* Sn3GeSe4 in Pm, +0.5% biaxial strain parallel to (001): r2SCAN+rVV10 average volume per atom 26.5 Å^3/atom
* CoYSrO4 in Cmmm, Amm2 ordered phase, 67% dissimilar pairs: PET-OMat-S (machine-learned potential) average volume per atom 12.2 Å^3/atom
* Cd2AsCl in P3m1: PET-OMAD-S+D3(BJ) (machine-learned potential) average volume per atom 27.3 Å^3/atom
* CaNb2O6 in Pbcn, +1.5% biaxial strain in the (001) plane: PET-MAD-S 1.6+D3(BJ) (machine-learned potential) average volume per atom 12.6 Å^3/atom [observed: unstrained CaNb2O6 (Pbcn): volume 12.41 Å³/atom (diffraction)]
* GaAlN2 in P3m1, -1% biaxial strain in the (0001) plane: PET-OMat-S (machine-learned potential) average volume per atom 11.0 Å^3/atom
* Al3Ag3Ni2 in P4mm: r2SCAN meta-GGA average volume per atom 14.5 Å^3/atom
* Al2CuCo in R3m: DFT (PBE) average volume per atom 13.5 Å^3/atom
* Al4InScN6 in Cm, -0.75% biaxial strain parallel to (010): DFT (PBEsol) average volume per atom 11.6 Å^3/atom
* AuNa3I4 in R-3m: PET-MAD-S 1.6 (machine-learned potential) average volume per atom 31.8 Å^3/atom
* Ba2LaTaO6 in R-3: DFT (PBEsol) average volume per atom 16.0 Å^3/atom
* Ir, at p = 5 GPa: DFT (PBEsol) average volume per atom 13.9 Å^3/atom [observed: Ir (Fm-3m) at ambient pressure: volume 14.15 Å³/atom (diffraction)]
* AlTaO4 in P-4m2: MACE-MPA-0 (machine-learned potential) average volume per atom 10.2 Å^3/atom [observed: AlTaO4 (C2/m): volume 11.73 Å³/atom (diffraction)]
* TaVO5 in Pm, at 1.5 GPa: PET-OMat-S (machine-learned potential) average volume per atom 12.8 Å^3/atom [observed: TaVO5 (Pnma) at ambient pressure: volume 16.19 Å³/atom (diffraction)]
* LaBa2SbO6 in R-3: r2SCAN meta-GGA average volume per atom 16.2 Å^3/atom
* alpha-Li3N, -1% biaxial strain parallel to (0001): MACE-MPA-0 (machine-learned potential) average volume per atom 10.7 Å^3/atom [observed: unstrained Li3N (P6/mmm): volume 11.36 Å³/atom (diffraction)]
* SnSSe in P6_3mc, -0.75% biaxial strain parallel to (0001): PBE+D3(BJ) average volume per atom 24.0 Å^3/atom
* NiCoSi4 in P4/nmm: DFT (PBE) average volume per atom 13.0 Å^3/atom
* SiGe in R3m: DFT (PBEsol) average volume per atom 21.2 Å^3/atom
* Ga5As3Sb2 in R3m, at p = 6 GPa: PET-OMAD-S (machine-learned potential) average volume per atom 22.9 Å^3/atom
* PtVSe4 in P2/m, at p = 1 GPa: optB88-vdW average volume per atom 21.5 Å^3/atom
* GeSiCSn in Cm, at p = 5 GPa: DFT (PBEsol) average volume per atom 16.9 Å^3/atom
* InN: TPSS average volume per atom 16.0 Å^3/atom [observed: volume 15.39 Å³/atom (diffraction)]
* Mg2Cd2HgSe5 in P3m1, -1.5% biaxial strain in the (11-20) plane: DFT (PBE) average volume per atom 28.5 Å^3/atom
* MnP-type PdSi in Pnma, +0.8% biaxial strain in the (010) plane: DFT (PBEsol) average volume per atom 14.7 Å^3/atom [observed: unstrained PdSi (Pnma): volume 14.51 Å³/atom (diffraction)]
* AlGa3InP5 in R3m: GFN1-xTB (tight binding) average volume per atom 22.8 Å^3/atom
* ZnHgS2 in P3m1: SevenNet-0 (machine-learned potential) average volume per atom 23.5 Å^3/atom
* Pb2RbCsF6 in P4/mmm: DFT (PBEsol) average volume per atom 21.9 Å^3/atom
* NiPdCoMn in Pmm2, +2.25% biaxial strain parallel to (100): MACE-MPA-0 (machine-learned potential) average volume per atom 13.3 Å^3/atom
* Cs2ZnSeSO6 in R-3m: DFT (PBEsol) average volume per atom 16.8 Å^3/atom
* PtAgCuAl in Pmmm, at 9 GPa: EAM (force field) (remark: doubtful: it relaxed to a cell whose proportions differ from the given one's by over 8%) average volume per atom 13.8 Å^3/atom
* Mg6S5Te in P3m1: MACE-MPA-0 (machine-learned potential) average volume per atom 24.9 Å^3/atom
* HfGeO4 in P-4m2: DFT-LDA average volume per atom 10.1 Å^3/atom [observed: HfGeO4 (I41/a): volume 10.34 Å³/atom (diffraction)]